Calculated properties

Formula, Space group, System, Method, Remark, Result, lab value
Zn4Si3GeO12, Cm, -, rigid-ion Morse (force field), -, average volume per atom 12.6 Å³ per atom, -
FeIr4Al3, "P4/mmm, No. 123", "neutral aluminum vacancy (site 2 of 3), 32 atoms/cell", r²SCAN, -, density of states within about 0.4 eV of the Fermi energy 0.166 states/eV per atom; spin polarisation near the Fermi level 29.64 %; net spin magnetization integrated over the cell 17.72 Bohr magnetons; maximum local spin moment 3.471 Bohr magnetons, -
VSe5, Cmcm, "sheet, 1 layer", r2SCAN+D3(BJ), -, average nearest-neighbor distance 2.473 angstrom; z_max − z_min of the atomic positions 4.810 angstrom; cell length a 3.568 angstrom; b 11.98 angstrom, -
ordered SrMg0.5Zn0.5, "P4/mmm, No. 123", "lithium dopant on a zinc site, doped with 25% lithium", HISS, -, density of states within about 0.4 eV of the Fermi energy 0.739 states/eV per atom, -
Mg4Ag3Sn(11-20), "R-3m, No. 166", 4.7-Å-thick slab, HSE, -, work function Φ 3.95 eV, -
3R-silver indium oxide, -, "gold dopant on an indium site, 1 of 7 replaced", PBEsol+SOC, "doubtful: the moment doesn't fit the electron count, so bands are partly filled on this k-mesh", net spin magnetization integrated over the cell 1.882 Bohr magnetons; maximum local spin moment 0.734 Bohr magnetons; magnitude of the largest atomic orbital magnetic moment 0.279 Bohr magnetons, -
NiFe, -, "(110)-oriented slab, film thickness ~10 Å, {110}-oriented with respect to the parent cubic axes, Co in place of the outermost Fe", HSE12s, -, magnetization M 1.98 Bohr magnetons per atom, -
CuSbSF2, "Cmcm, No. 63", -, PET-MAD-S 1.6 (machine-learned potential), -, bulk elastic modulus 41 GPa, -
RbGaSbH(11-20), "P3m1, No. 156", 4.4-Å-thick slab, HISS, -, VBM depth below vacuum 4.30 eV, -
YCuSe2, "P21/c, No. 14", "strontium dopant on an yttrium site, 1 of 8 replaced", vdW-DF-C09, doubtful: it includes the strain energy of another functional's geometry, ΔE_sub 0.93 eV, -
ordered GaP0.6As0.4, "Imm2, No. 44", -, GGA-PBEsol, -, calculated largest eigenvalue gap in the neighborhood of the Fermi level 1.132 eV; calculated energy gap between occupied and unoccupied states 1.132 eV, "GaP0.6As0.4 (alloy, F-43m): band gap 2.1 eV (300 K)"
Sc2Pd3Al, P-3m1, "neutral Al-on-Pd antisite (next to 1 Al, 6 Pd and 7 Sc), 48-atom cell, from the pure elements", MACE-MPA-0 (machine-learned potential), -, defect formation energy 1.07 eV, -
Ba2MgZn3Al4, "P-4m2, No. 115", "neutral aluminum vacancy (site 1 of 3), relative to the pure elements, supercell of 30 atoms", GGA-PBEsol, -, defect formation energy 1.34 eV, -
ordered LaSe1.75S0.25, "P1, No. 1", -, HSE, -, density ρ 6.161 g cm⁻³; average nearest-neighbor distance 2.799 angstrom; cell length a 4.246 angstrom; b 8.497 angstrom; unit-cell parameter c 8.521 angstrom; average Se nearest-neighbor distance 2.679 angstrom, -
TiV3Mo8, "P-4m2, No. 115", -, LDA, -, magnetization M 0.07 Bohr magnetons per atom, -
YIn3N4, Pm-3m, "neutral In vacancy, 32-atom cell, from the pure elements", r²SCAN, -, defect formation energy 4.24 eV, -